First-principles data

BaCaSn2O6 (space group #225); rigid-ion Morse (force field); average volume per atom 14 Å³/atom
HfTiZr2S8 (space group #21), -1.5% (100) biaxial strain; GFN1-xTB (tight binding); average volume per atom 23 Å³/atom
C14 Laves phase TiFe2 (space group #194); SevenNet-l3i5 (machine-learned potential); average volume per atom 13 Å³/atom [expt.: volume 13.00 Å³/atom (diffraction)]
spinel CdCr2Se4 (space group Fd-3m), +1% uniaxial strain along [111]; CHGNet 0.3.0 (machine-learned potential); average volume per atom 23 Å³/atom [expt.: unstrained CdCr2Se4 (Fd-3m): volume 22.12 Å³/atom (diffraction)]
ZrTa3Si4 (space group Pm); DFT (PBEsol); average volume per atom 16 Å³/atom
ordered Sn0.125Si0.875 (space group #156), uniaxial strain ε = +2.4% along [0001]; DFT (PBEsol); average volume per atom 22 Å³/atom
RhCo (space group #187); DFT (PBE); average volume per atom 13 Å³/atom
K3B2V3O12 (space group #189); PBE+U; average volume per atom 12 Å³/atom
InH3 (indium trihydride) (space group #221); DFT (PBE); average volume per atom 14 Å³/atom
PbAlAsSe (space group #123); DFT (PBE); average volume per atom 24 Å³/atom
Ge2Si (space group #156); SevenNet-l3i5 (machine-learned potential); average volume per atom 22 Å³/atom
KAlMo2O8 (potassium aluminum molybdate) (space group #164), +2.4% (0001) biaxial strain; PET-OMat-S (machine-learned potential); average volume per atom 17 Å³/atom
Zn6SeSTe4 (space group #21); DFT (PBE); average volume per atom 27 Å³/atom
Ta7WCN5 (space group #38); DFT (PBE); average volume per atom 12 Å³/atom
CuAu-ordered Ga2PAs (space group P-4m2), -1% biaxial strain in the (100) plane; DFT-LDA; average volume per atom 21 Å³/atom
ordered PbTe0.5S0.5 (space group #123); PET-OMAD-S (machine-learned potential); average volume per atom 30 Å³/atom
Pb2SnTiO6 (space group #123); DFT-LDA; average volume per atom 12 Å³/atom
γ-TiAl (space group P4/mmm), -1.2% biaxial strain in the (100) plane; MACE-MPA-0 (machine-learned potential); average volume per atom 16 Å³/atom
LiNbO3-type lithium tantalate, +1.2% (11-20) biaxial strain; DFT-LDA; average volume per atom 10 Å³/atom [expt.: unstrained LiTaO3 (R3c): volume 10.57 Å³/atom (293 K, diffraction)]
Zr2WMoS8 (space group #156), uniaxial strain ε = +1.5% along [1-100]; GFN1-xTB (tight binding) (remark: doubtful: it relaxed to a cell whose proportions differ from the given one's by over 8%); average volume per atom 19 Å³/atom
double perovskite Na2LiAlH6, uniaxial strain ε = -2% along [110]; DFT (PBEsol); average volume per atom 10 Å³/atom
Zr3Ge3N8 (space group R3); PET-MAD-S 1.6 (machine-learned potential); average volume per atom 13 Å³/atom
HfWSe8 (space group #89); DFT (PBE); average volume per atom 23 Å³/atom
B1 strontium sulfide; DFT (PBEsol); average volume per atom 27 Å³/atom [expt.: volume 27.27 Å³/atom (diffraction)]